DFT-PBE gives a sheet of PbSnBr6 in R3 (1 layer) (remark: doubtful) an electron affinity of 5.2 eV. DFT-PBEsol predicts that a scheelite-type strontium tungstate(001) slab (slab thickness = 8.9 Å) has an electron affinity of 2.9 eV. SCAN predicts that the (100) surface of β-Ga2O3 in C2/m (18.2 Å film) has an electron affinity of 4.9 eV. In the lab, the (100) surface of Ga2O3 (C2/m) shows an electron affinity of 4 eV (single crystal, (100) face, photoemission spectroscopy). DFT-PBEsol predicts that a Mg2SnS3(010) slab in Immm (slab thickness = 5.5 Å) has an electron affinity of 2.9 eV. HSE06@PBE gives the (010) surface of cotunnite-type CaH2 in Pnma (3.6 Å film) an electron affinity of 1.3 eV. DFT (LDA) gives the (0001) surface of LuOF in R-3m (12.4 Å film) an electron affinity of 2.3 eV. DFT (LDA) predicts that a NaCl-type cesium fluoride(110) slab (slab thickness = 8.4 Å) has an electron affinity of 1.0 eV. DFT-PBE predicts that the (010) surface of Ge2STe in Cm (8.1 Å film) has an electron affinity of 4.0 eV. DFT-PBE gives an yttrium niobate(010) slab in Imm2 (slab thickness = 6.6 Å) an electron affinity of 2.7 eV. DFT-PBEsol predicts that the (110) surface of chalcopyrite AgGaSe2 in I-42d (6.3 Å film) has an electron affinity of 4.4 eV. PBE+D3(BJ) predicts that a wurtzite silicon carbide(10-10) slab (H-terminated 10.7 Å slab) has an electron affinity of 2.2 eV. PBE+D3(BJ) gives a sheet of GeAsSe in Pnna (1 layer) an electron affinity of 3.7 eV. DFT-PBEsol gives a (110) film of KCl (about 8 Å thick, with Rb for the outermost K) an electron affinity of 1.2 eV. DFT-PBEsol predicts that the (11-20) surface of Y2ScInN4 in R3m (6.7 Å film) has an electron affinity of 2.5 eV. DFT (LDA) predicts that a Bi2NbVO8(100) slab in I-4m2 (slab thickness = 11.1 Å) has an electron affinity of 5.1 eV. DFT-PBEsol predicts that a zinc blende mercury selenide(110) slab (slab thickness = 10.9 Å) has an electron affinity of 4.9 eV. rev-vdW-DF2 predicts that an ultrathin sheet of chromium(III) oxychloride in Pmmn (2 layers thick) has an electron affinity of 5.2 eV. DFT (LDA) gives an ultrathin sheet of Hf3ZrSe8 in C2/m (2 layers thick) an electron affinity of 5.4 eV. DFT (LDA) gives a 2H-aluminum phosphide(11-20) slab (slab thickness = 13.5 Å) an electron affinity of 4.2 eV. DFT-PBE predicts that an ultrathin sheet of SnHf2Se6 has an electron affinity of 5.5 eV. DFT-PBEsol predicts that an ultrathin sheet of BiSb3SeSTe4 has an electron affinity of 4.4 eV. HSE06@PBE gives a neutral S-on-Sn antisite in a sheet of SnS2 (36-atom cell) an electron affinity of 5.0 eV. revPBE predicts that the (001) surface of Si in C2/m (20.4 Å film, hydrogen-capped) has an electron affinity of 4.0 eV. DFT-PBE predicts that a GaAl4As5(010) slab in Imm2 (slab thickness = 10.1 Å) has an electron affinity of 4.4 eV.